First-principles data

Calculations on Sc8Zr2ZnHg (space group I4/mmm) with vdW-DF-cx yield a computed band-gap energy of 0.00 eV.

With r2SCAN+D3(BJ), we obtain for NaH2I (space group P21/m) a formation energy per atom of -0.81 eV/atom.

Calculations on ScInPbCl6 (space group P312) with DFT-r2SCAN (remark: without LO-TO splitting) yield a maximum zone-center phonon frequency (no LO-TO splitting) of 269 1/cm.

Calculations on Cs2Mg2SnTe4 (space group C2/m) with DFT-r2SCAN yield a lowest zone-centre optic mode frequency (negative when imaginary) of 18.07 1/cm, a relative permittivity εr (electronic contribution, averaged over directions) of 6.156 and a static refractive index n(0) averaged over directions of 2.481.

Calculations on strontium metasilicate (space group Pm-3m) (uniaxial [110] strain of -2.4%, laterally clamped) with DFT-r2SCAN yield a mean NN distance of 1.957 angstrom, a shortest center-to-vertex distance in the Sr coordination polyhedron of 2.528 angstrom and a d_max from Sr to its first coordination shell of 2.590 angstrom.

Calculations on Pt2PdGa (space group Fmmm) with DFT-PBEsol yield a formation energy per atom of -0.48 eV/atom.

Calculations on Mg2Cd3SSe4 (space group R3m) with vdW-DF2 yield a harmonic average of the effective mass of holes over crystal directions of 0.283 m_e.

With DFT-r2SCAN, we obtain for Mg2Rh3In (space group Cmmm) (uniaxially strained by -1.5% along [100]) a length of lattice vector a of 4.351 angstrom, a b-axis length of 13.27 angstrom, a c-axis lattice parameter of 3.166 angstrom, a D_calc of 8.576 g/cc, a mean NN distance of 2.690 angstrom and a shortest center-to-vertex distance in the Rh coordination polyhedron of 2.690 angstrom.

Experiment gives WS2 (P63/mmc) a band gap of 1.35 eV (indirect, bulk). With r2SCAN+D3(BJ), we obtain for 1T-tungsten disulfide (space group P-3m1) a computed band-gap energy of 0.00 eV.

Calculations on Cd8S3Se5 (space group R3m) with Stillinger-Weber (force field) yield a volume of 26.6 Å3/atom.

Calculations on AuTe2S (space group Cm) with DFT-PBEsol yield a formation energy per atom of 0.01 eV/atom.

As measured, ScVO4 (I41/amd) at ambient pressure has a highest zone-centre phonon of 914.2 cm⁻¹ (powder, Raman). With MACE-MPA-0 (machine-learned potential), we obtain for zircon-type scandium vanadate (space group I41/amd) (pressurized to 6 GPa) (remark: without LO-TO splitting) a maximum zone-center phonon frequency (no LO-TO splitting) of 932 1/cm.

Calculations on MgCaS2 (space group R-3m) with r2SCAN-L yield a computed lowest direct bandgap of 3.998 eV.

Calculations on Y2In (space group P63/mmc) (+2.4% uniaxial strain along [1-100], other dimensions held) with PET-OMat-S (machine-learned potential) yield a lowest zone-centre optic mode frequency (negative when imaginary) of 60.81 1/cm.

Calculations on ZnRuGa (space group Pmmm) with DFT-PBEsol yield a volume of 16.5 Å3/atom.

Calculations on Ba3Bi2 (space group R-3) with DFT-PBEsol yield a formation energy per atom of -0.98 eV/atom.